{"formula": "tetragonal Al8Ir", "sg": "I4/mmm", "case": "P = 10 GPa", "xc": "HSE06", "computed band gap E_g [eV]": 0.00}
{"formula": "cubic TiCaF6", "sg": "Fm-3m", "case": "under biaxial strain of +2% in the (001) plane, other dimensions fixed", "xc": "r²SCAN", "computed band gap E_g [eV]": 5.23}
{"formula": "monoclinic AgPdF4", "sg": "C2/m", "xc": "PET-OMat-S (machine-learned potential)", "shear modulus (VRH average) [GPa]": 12.18, "Young's modulus E in the Hill approximation [GPa]": 33.97, "Poisson's ratio (Voigt–Reuss–Hill average)": 0.395, "polycrystalline longitudinal sound velocity [km/s]": 3.653, "v_t (polycrystal) [km/s]": 1.525, "θ_D from elastic constants [K]": 206.7}
{"formula": "trigonal Pb2Cu2YBa", "sg": "P-3m1", "xc": "HSE12s", "DOS near E_F (about ±0.2 eV) [states/eV per atom]": 0.376}
{"formula": "PbGeS2", "sg": "P4/mmm", "xc": "LDA (VWN)", "computed band gap E_g [eV]": 0.00}
{"formula": "tetragonal InLi2Y2", "sg": "P4/mbm", "case": "constrained to the Y2Cu2In lattice", "xc": "LDA", "DOS near E_F (about ±0.2 eV) [states/eV per atom]": 1.226}
{"formula": "tetragonal AgPd2Cr", "sg": "P4/mmm", "xc": "PBEsol", "V/N [Å³/atom]": 14.8}
{"formula": "LaFe3Sn6", "sg": "Pmmn", "xc": "PBE", "V/N [Å³/atom]": 21.0}
{"formula": "monoclinic YLaRb2O4", "sg": "P2/m", "xc": "mBEEF", "V/N [Å³/atom]": 18.6}
{"formula": "tetragonal Mg2SnPb2Se5", "sg": "I4mm", "xc": "r²SCAN", "m_e* [m_e]": 0.16}
{"formula": "alpha-cristobalite GeO2", "case": "-0.8% uniaxial deformation along [110]", "xc": "PBEsol", "m_e* [m_e]": 0.45}
{"formula": "Au3Cu", "sg": "Pm-3m", "lab value": "volume = 17.07 Å³/atom (diffraction)", "xc": "PBEsol", "V/N [Å³/atom]": 15.7}
{"formula": "monoclinic KRbGe2H6", "sg": "Pm", "xc": "PET-OMat-S (machine-learned potential)", "bulk modulus [GPa]": 10}
{"formula": "La2Cr3Si", "sg": "P63/mmc", "xc": "PBEsol", "elastic constant C33 [GPa]": 162.2, "elastic constant C44 [GPa]": 39.77, "Poisson's ratio (Voigt–Reuss–Hill average)": 0.228, "polycrystalline longitudinal sound velocity [km/s]": 4.027, "v_t (polycrystal) [km/s]": 2.390, "θ_D from elastic constants [K]": 299.3}
{"formula": "TiVCSi", "sg": "P-3m1", "xc": "HSE06", "bulk modulus [GPa]": 207}
{"formula": "N", "sg": "P63/mmc", "xc": "PET-MAD-S 1.6+D3(BJ) (machine-learned potential)", "V/N [Å³/atom]": 22.6}
{"formula": "chalcopyrite-type SnZnSb2", "case": "under biaxial strain of -3% in the (110) plane, other dimensions fixed", "xc": "PBEsol", "elastic strain energy [meV atom⁻¹]": 21.17, "direction-averaged in-plane stress σ_ip (positive for tension) [GPa]": -3.876}
{"formula": "C18H15NO2", "sg": "P21", "case": "at 1.5 GPa", "xc": "M08-SO", "computed direct gap E_g,dir [eV]": 7.188}
{"formula": "tetragonal CsGeN", "sg": "P4/nmm", "xc": "PET-MAD-S 1.6+D3(BJ) (machine-learned potential)", "formation energy from the elements [eV/atom]": 0.06}
{"formula": "cubic HgIr7", "sg": "Fm-3m", "case": "ε_biax = -1% in the (111) plane", "xc": "PBEsol", "reflectance at 589 nm [%]": 76.27, "n(589 nm)": 2.358, "extinction coefficient κ (λ = 589 nm)": 5.336, "n(193 nm)": 1.203, "extinction coefficient κ (λ = 193 nm)": 1.844}
{"formula": "tetragonal In4Mn4Nb3Ta5", "sg": "I4mm", "case": "P = 2.5 GPa", "xc": "r²SCAN", "volume change [%]": -1.462}
{"formula": "rhombohedral Al5In2As6Sb", "sg": "R3m", "case": "-0.75% uniaxial deformation along [1-100]", "xc": "PET-MAD-S 1.6 (machine-learned potential)", "V/N [Å³/atom]": 25.1}
{"formula": "CoPtPdNi5", "sg": "P4/mmm", "case": "+0.5% uniaxial strain along [110]", "xc": "PBEsol", "DOS near E_F (about ±0.2 eV) [states/eV per atom]": 1.413, "spin polarization near the Fermi level [%]": -69.44, "largest on-site spin moment [μ_B]": 1.864, "elastic strain energy [meV atom⁻¹]": 0.202, "axial stress under uniaxial loading (tensile positive) [GPa]": 1.179}
{"formula": "BaTl2Se2O8", "sg": "R-3m", "xc": "PBEsol", "bulk modulus [GPa]": 37}
{"formula": "Sc2TiSbO6", "sg": "R3", "xc": "MACE-MPA-0 (machine-learned potential)", "V/N [Å³/atom]": 12.5}
{"formula": "Cu3TaS3Te", "sg": "R3m", "xc": "SCAN", "direction-averaged hole mass m_h (harmonic mean) [m_e]": 0.642}
{"formula": "tetragonal Pd3CoGe2Si2", "sg": "P4mm", "xc": "PBEsol", "calculated density [g/cm3]": 8.632, "average nearest-neighbour interatomic distance [Å]": 2.413, "cell parameter a [Å]": 3.322, "unit-cell parameter c [Å]": 10.11, "average of the 10 shortest interatomic distances from the Co site [Å]": 2.608}
{"formula": "rhombohedral Al3InBP5", "sg": "R3m", "xc": "LDA", "m_e* [m_e]": 0.21}
{"formula": "tetragonal HfGeN2O", "sg": "I4mm", "xc": "B3PW91", "computed band gap E_g [eV]": 1.40}
{"formula": "orthorhombic BTe", "sg": "Fmm2", "xc": "CAM-B3LYP", "computed direct gap E_g,dir [eV]": 6.014}
{"formula": "monoclinic CCl3F3Si", "sg": "C2/m", "xc": "HSE06+BSE", "binding energy E_b of the lowest-energy direct exciton [eV]": 3.134, "lowest bright exciton energy [eV]": 5.202, "n at 589 nm including e–h interaction": 1.596}
{"formula": "TaMo", "sg": "Pm-3m", "case": "on the lattice of MoW", "xc": "PBEsol", "average nearest-neighbour interatomic distance [Å]": 2.720, "average of the 8 shortest interatomic distances from the Ta site [Å]": 2.720}